Calculated properties

1. TiMo3N4 (P-3m1): PBEsol cell volume per atom 9.7 Å³ per atom
2. tetragonal CaAgSi₃ (I4mm): PET-MAD-S 1.6 (machine-learned potential) cell volume per atom 18.8 Å³ per atom
3. rock-salt LiBr (Fm3̄m): PET-OMAD-S (machine-learned potential) cell volume per atom 19.8 Å³ per atom [measured: volume = 20.81 Å³/atom (diffraction)]
4. orthorhombic GeSiC (Imm2), +3% axial strain in the [100] direction: optB88-vdW cell volume per atom 15.0 Å³ per atom
5. monoclinic In₂GeBr₂I₂ (C2/m): PBEsol cell volume per atom 33.1 Å³ per atom
6. trigonal Sn₃TeS₂Se₃ (P3m1): optB88-vdW cell volume per atom 26.6 Å³ per atom
7. monoclinic Y₂ZrC₂N (C2/m): HSE06 cell volume per atom 14.5 Å³ per atom
8. cubic HfCo₂In (Fm3̄m): PBEsol cell volume per atom 14.6 Å³ per atom
9. HgO (P3221), +1.5% biaxial strain in the (11-20) plane: rVV10 cell volume per atom 17.4 Å³ per atom [measured: unstrained HgO (Imm2): volume = 16.13 Å³/atom (diffraction)]
10. trigonal Pb₂CdSSe₂ (P3̄m1): r2SCAN+rVV10 cell volume per atom 25.8 Å³ per atom
11. trigonal SiC (P3m1), -1.5% axial strain in the [112̄0] direction: HISS cell volume per atom 10.0 Å³ per atom [measured: unstrained SiC (R3m): volume = 10.36 Å³/atom (diffraction)]
12. orthorhombic ordered Sn₀.₅Si₀.₅O₂ (Cmmm): r2SCAN-L cell volume per atom 9.9 Å³ per atom